Calculations on NbPt3 in P21/m with PBE+D3 yield a cell volume per atom of 15 A^3/atom. Experiment gives it a volume of 15.35 Å³/atom (diffraction).

Calculations on AuCu3-type uranium trialuminide with PBE0 yield a cell volume per atom of 20 A^3/atom. As measured, it has a volume of 19.23 Å³/atom (diffraction).

Calculations on sursassite Al3H3Mn2O14Si3 with revPBE yield a formation energy of -2.2 eV per atom.

With optB88-vdW, we obtain for LuN in Fm-3m a formation energy of -2.0 eV per atom. As measured, it has a formation enthalpy of -72.2 kcal/mol (NaCl type).

Calculations on tetragonal thallium indium selenide in I4/mcm with vdW-DF2 yield a cell volume per atom of 33 A^3/atom. In the lab, it shows a volume of 27.90 Å³/atom (diffraction).

With rVV10, we obtain for monoclinic zirconium chloride (ZrCl4) in P2/c a lattice parameter a of 6.289 Å, a cell length b of 7.331 Å, a cell parameter along the c axis of 6.248 Å and a lattice angle β of 109.37 deg. Experiment gives it a = 6.361, b = 7.407, c = 6.256 Å (X-ray diffraction, on the paper's own axes).

With r2SCAN0, we obtain for monoclinic europium orthophosphate (EuPO4) in P21/c a magnetization M of 1.0 Bohr magnetons per atom.

Calculations on anosovite-type tritantalum pentanitride (geometry optimized with r2SCAN) with G0W0@r2SCAN yield a calculated smallest direct band-gap energy E_g,dir of 2.51 eV.

With r2SCANh, we obtain for monoclinic lead(II) chromate (PbCrO4) in P21/c a calculated smallest direct band-gap energy E_g,dir of 2.87 eV. When PbCrO4 (P21/c) is measured, the band gap is 2.3 eV (monazite, monoclinic P21/n, optical absorption).

Calculations on orthorhombic Al2Fe3Si4 in Cmcm with PBE0 yield a formation energy of 0.0 eV per atom.

With HSEsol, we obtain for tetragonal AuCl3Cs perovskite a cell volume per atom of 30 A^3/atom. When it is measured, the volume is 30.49 Å³/atom (diffraction).

Calculations on zinc-blende gallium monophosphide (geometry optimized with r2SCAN) with G0W0@r2SCAN yield a calculated smallest direct band-gap energy E_g,dir of 2.91 eV. In the lab, it shows a smallest direct gap of 2.88 eV (0 K).